W2MoO9 (Cmmm, #65), +1.5% [010] uniaxial strain by DFT-PBE → unit-cell edge length a 7.436 Å, b-axis length 13.09 Å, length of lattice vector c 3.827 Å, ρ_calc 5.420 g/cm3, average nearest-neighbour interatomic distance 1.919 Å, shortest bond length from O to its first coordination sphere 1.913 Å
Mo3ReS8 (P-6m2), -4.5% uniaxial strain along [1-100] by PBE+D3(BJ) → unit-cell edge length a 3.047 Å, length of lattice vector c 24.23 Å, ρ_calc 6.065 g/cm3, average nearest-neighbour interatomic distance 2.370 Å, shortest bond length from S to its first coordination sphere 2.365 Å, longest S bond length in the first coordination shell 2.412 Å
PtHg2GaPb2 (R-3m, #166) by DFT-PBE → unit-cell edge length a 4.726 Å, length of lattice vector c 24.52 Å, ρ_calc 11.34 g/cm3, average nearest-neighbour interatomic distance 2.924 Å, shortest bond length from Hg to its first coordination sphere 2.932 Å, longest Hg bond length in the first coordination shell 3.472 Å
Ca3Au8 (Im-3m, #229), P = 1.5 GPa by DFT-r2SCAN → unit-cell edge length a 9.881 Å, ρ_calc 11.68 g/cm3, average nearest-neighbour interatomic distance 2.838 Å, shortest bond length from Ca to its first coordination sphere 3.094 Å, longest Ca bond length in the first coordination shell 3.517 Å, change in cell volume -2.200 %
Bi8Te9 (R-3m, #166) by PBE+D3(BJ) → unit-cell edge length a 4.411 Å, length of lattice vector c 102.0 Å, ρ_calc 8.171 g/cm3, average nearest-neighbour interatomic distance 3.102 Å, shortest bond length from Bi to its first coordination sphere 3.056 Å, longest Bi bond length in the first coordination shell 3.251 Å; vs observed: a = 4.41, c = 103 Å
TiMoS4 (P-6m2, #187), -0.5% [1-100] uniaxial strain by rev-vdW-DF2 → unit-cell edge length a 3.228 Å, length of lattice vector c 12.12 Å, ρ_calc 4.117 g/cm3, average nearest-neighbour interatomic distance 2.416 Å, shortest bond length from S to its first coordination sphere 2.412 Å, longest S bond length in the first coordination shell 2.425 Å
Nb2WMo (Pmm2), at 8 GPa by DFT-PBE → unit-cell edge length a 3.192 Å, b-axis length 4.517 Å, length of lattice vector c 9.064 Å, ρ_calc 11.83 g/cm3, average nearest-neighbour interatomic distance 2.746 Å, shortest bond length from W to its first coordination sphere 2.755 Å
GaBNP (P-6m2) by rev-vdW-DF2 → unit-cell edge length a 3.504 Å, length of lattice vector c 6.609 Å, ρ_calc 2.967 g/cm3, average nearest-neighbour interatomic distance 2.023 Å